{"formula": "InAl3As4", "sg": "P-43m", "xc": "DFT (PBEsol)", "reciprocal of the direction-averaged inverse hole effective mass [m_e]": 0.209}
{"formula": "zinc blende ZnSe", "case": "at 1 GPa", "xc": "DFT (PBEsol)", "reciprocal of the direction-averaged inverse hole effective mass [m_e]": 0.221, "lab value": "ZnSe (F-43m) at ambient pressure: hole mass 0.6 m_e (density-of-states)"}
{"formula": "SnSiO4", "sg": "I-4", "case": "on the lattice of GeSiO4", "xc": "r2SCAN meta-GGA", "remark": "doubtful", "reciprocal of the direction-averaged inverse hole effective mass [m_e]": 3.130}
{"formula": "2H-SiC", "sg": "P63mc", "case": "+1.5% shear strain between [0001] and [11-20]", "xc": "DFT (PBEsol)", "reciprocal of the direction-averaged inverse hole effective mass [m_e]": 0.701, "total energy per atom referenced to zero strain [meV per atom]": 1.084, "shear component of the stress tensor [GPa]": 2.259, "lab value": "SiC (6H, P63mc): hole mass 1 m_e (p-type, Hall measurements)"}
{"formula": "antifluorite Rb2Se", "sg": "Fm-3m", "case": "-2.25% biaxial strain in the (001) plane", "xc": "revTPSS", "remark": "doubtful", "reciprocal of the direction-averaged inverse hole effective mass [m_e]": 2.476}
{"formula": "wurtzite ZnS", "sg": "P6_3mc", "case": "-2% uniaxial strain along [0001]", "xc": "DFT (PBEsol)", "reciprocal of the direction-averaged inverse hole effective mass [m_e]": 0.405, "total energy per atom referenced to zero strain [meV per atom]": 3.180, "uniaxial stress σ (positive in tension) [GPa]": -2.512, "lab value": "unstrained ZnS (P63mc): hole mass 0.49 m_e (in the basal plane, top)"}
{"formula": "CsRbO6Br2", "sg": "R3m", "xc": "DFT (PBEsol)", "reciprocal of the direction-averaged inverse hole effective mass [m_e]": 1.829, "arithmetic mean of the Voigt and Reuss shear moduli [GPa]": 10.98, "modulus of elasticity (Hill average) [GPa]": 27.40, "elastic stiffness constant C11 [GPa]": 39.58, "elastic stiffness constant C12 [GPa]": 13.44, "elastic stiffness constant C13 [GPa]": 10.39}
{"formula": "cubic SrF2", "sg": "Fm-3m", "case": "+1.5% biaxial strain in the (110) plane", "xc": "WC", "remark": "doubtful", "reciprocal of the direction-averaged inverse hole effective mass [m_e]": 2.161}
{"formula": "HfNiGe", "sg": "F-43m", "case": "-1.2% biaxial strain in the (001) plane", "xc": "WC", "reciprocal of the direction-averaged inverse hole effective mass [m_e]": 0.529, "total energy per atom referenced to zero strain [meV per atom]": 4.611, "⟨σ∥⟩ (tension positive) [GPa]": -3.715}
{"formula": "GaAlN2", "sg": "R3m", "case": "+1.6% biaxial strain in the (0001) plane, other dimensions held", "xc": "DFT (PBEsol)", "reciprocal of the direction-averaged inverse hole effective mass [m_e]": 0.466, "total energy per atom referenced to zero strain [meV per atom]": 8.073, "⟨σ∥⟩ (tension positive) [GPa]": 7.487}
{"formula": "gamma-CuI", "sg": "F-43m", "xc": "GLLB-SC", "reciprocal of the direction-averaged inverse hole effective mass [m_e]": 0.402, "lab value": "hole mass 1.4 m_e (γ)"}
{"formula": "Al2PSb", "sg": "P-4m2", "case": "+1.5% uniaxial strain along [001], other dimensions held", "xc": "WC", "reciprocal of the direction-averaged inverse hole effective mass [m_e]": 0.229}
{"formula": "GaInBP3", "sg": "P3m1", "xc": "DFT (PBEsol)", "remark": "doubtful: the gap is so narrow that the bands may be inverted", "reciprocal of the direction-averaged inverse hole effective mass [m_e]": 0.192}
{"formula": "3R-CuAlO2", "case": "+1.5% uniaxial strain along [11-20]", "xc": "TPSS", "remark": "doubtful", "reciprocal of the direction-averaged inverse hole effective mass [m_e]": 2.071, "lab value": "unstrained CuAlO2 (delafossite 3R, R-3m): hole mass 0.9 m_e (single crystal, in the basal plane, 300 K, ARPES)"}
{"formula": "RbO3Cl", "sg": "R3m", "xc": "DFT-LDA", "reciprocal of the direction-averaged inverse hole effective mass [m_e]": 2.978}
{"formula": "CdZnS2", "sg": "P-4m2", "xc": "DFT (PBE)", "reciprocal of the direction-averaged inverse hole effective mass [m_e]": 0.327}